Calculated properties

MS2 run on monoclinic SnTeSe4 (C2/m, monoclinic) finished: calculated smallest direct gap = 0.672 eV
PET-MAD-S 1.6 (machine-learned potential) run on triclinic Mo2W (P-1, triclinic) finished: volume = 15.9 Å³ per atom
rigid-ion Morse (force field) run on orthorhombic ZnCaO2 (Pmmn, orthorhombic) (remark: without LO-TO splitting) finished: top optical phonon = 617 cm⁻¹
PBEsol+U run on rhombohedral Sn2FeLiO6 (R3, rhombohedral), 120° spiral spin structure finished: largest spin moment on one atom = 4.353 μB, energy relative to the parallel start = -1.774 meV per Fe atom
DFT (r2SCAN) run on monoclinic Ga4InP2N2Sb (Cm, monoclinic) finished: shortest distance from Sb to its first shell of neighbours = 2.581 Å, longest distance from Sb to its first shell of neighbours = 2.608 Å
HSE06@PBE run on NaSbS2 (C2/m), +3% biaxial strain in the (001) plane, other dimensions held finished: calculated smallest direct gap = 0.919 eV [measured: NaSbS2 (alloy, Fm-3m): smallest direct gap 2.0 eV (film, optical absorption)]
PET-OMat-S (machine-learned potential) run on monoclinic AlTeS (P21/c, monoclinic), applied [010]–[001] shear of +3% finished: energy relative to the unstrained cell = 4.539 meV/atom, shear stress = 2.007 GPa
HSE06+D3(BJ) run on monoclinic PtTaS2Se2 (P2/m, monoclinic), at p = 8 GPa finished: calculated band gap = 0.00 eV
DFT (PBEsol) run on rutile NbO2 finished: density of states within about 0.2 eV of the Fermi level = 0.498 states/eV per atom
hybrid DFT (HSE06) run on rhombohedral Co3PO8 (R-3m, rhombohedral), at p = 20 GPa finished: calculated band gap = 0.00 eV
DFT (PBEsol) run on K2Li2HfS4 (C2/m) (remark: doubtful) finished: mean electron mass = 0.48 electron masses
PET-OMat-S (machine-learned potential) run on TaRhNi2 (P4/mmm) finished: bulk modulus = 224 GPa
DFT (r2SCAN) run on rhombohedral Zn2Cd5Se7 (R3m, rhombohedral), +0.5% (0001) biaxial strain finished: calculated band gap = 1.08 eV
N12 run on trigonal NiIrPt (P3m1, trigonal), keeping the PtCoNi lattice finished: density of states within about 0.2 eV of the Fermi level = 1.602 states/eV per atom
PET-OMat-S (machine-learned potential) run on NiPd3InBi (P3m1) finished: elastic constant C11 = 146.1 GPa, elastic constant C12 = 123.1 GPa, elastic constant C13 = 81.42 GPa, elastic constant C33 = 176.2 GPa, elastic constant C44 = 9.45 GPa
SOGGA run on monoclinic C10Br8 (P21/c, monoclinic) (remark: doubtful: it includes the strain energy of another functional's geometry) finished: energy of formation = 0.19 eV per atom
MACE-MPA-0 (machine-learned potential) run on tetragonal Os2ScGe2 (I4/mmm, tetragonal) finished: energy of formation = -0.26 eV per atom
EAM (force field) run on orthorhombic Fe7Ti2 (Fmmm, orthorhombic) (remark: without LO-TO splitting) finished: top optical phonon = 447 cm⁻¹
DFT (r2SCAN) run on tetragonal InFeLa2 (P4/mmm, tetragonal) (remark: doubtful: it relaxed to a cell whose proportions differ from the given one's by over 8%) finished: calculated band gap = 0.00 eV
hybrid DFT (HSE06) run on rhombohedral Bi2ScKO6 (R3, rhombohedral), R3 chemical order, 38% hetero-pairs finished: energy relative to the R3 order with 100% unlike pairs = -7.654 meV/atom
SevenNet-l3i5 (machine-learned potential) run on monoclinic Pb5Zn2S5Se2 (Cm, monoclinic) finished: lowest optical phonon at the zone centre (negative if imaginary) = 26.75 cm⁻¹
PET-OMat-S (machine-learned potential) run on monoclinic Li3Ag2Au4 (C2/m, monoclinic) (remark: without LO-TO splitting) finished: top optical phonon = 322 cm⁻¹
DFT (r2SCAN) run on TiRh3 (Pm-3m), +1.2% biaxial strain in the (110) plane (remark: doubtful: the k-mesh, or the interpolation on it, may be too coarse) finished: density of states within about 0.2 eV of the Fermi level = 0.891 states/eV per atom
DFT (r2SCAN) run on rhombohedral BeNaKGeBr6 (R3, rhombohedral), keeping the KNaBeGeCl6 lattice finished: calculated smallest direct gap = 4.048 eV